Cd2SiO4 (Fddd): calculated and measured properties

Bulk modulus
- lab: 119.5 GPa (thenardite structure, high-pressure structure refinement)
- lab: 119.2 GPa (single crystal, 298 K, single-crystal X-ray diffraction in a diamond-anvil cell to 9.51 GPa)
- calculated, PBE0: 124 GPa
- calculated, revPBE, Reuss's bound, as under hydrostatic pressure: 87.9 GPa
- calculated, optB86b-vdW, Reuss's bound, as under hydrostatic pressure: 115 GPa
- calculated, revPBE+D3: 116 GPa
- calculated, r²SCAN+rVV10, Reuss's bound, as under hydrostatic pressure: 128 GPa
- calculated, GGA-PBE: 109 GPa
- calculated, SCAN: 130 GPa
- calculated, MS2: 127 GPa
- calculated, r²SCAN+rVV10: 135 GPa
- calculated, GGA-PBEsol: 124 GPa
- calculated, HSE: 123 GPa
- calculated, DFT-LDA: 139 GPa
- calculated, HSEsol: 136 GPa
- calculated, revTPSS, Reuss's bound, as under hydrostatic pressure: 114 GPa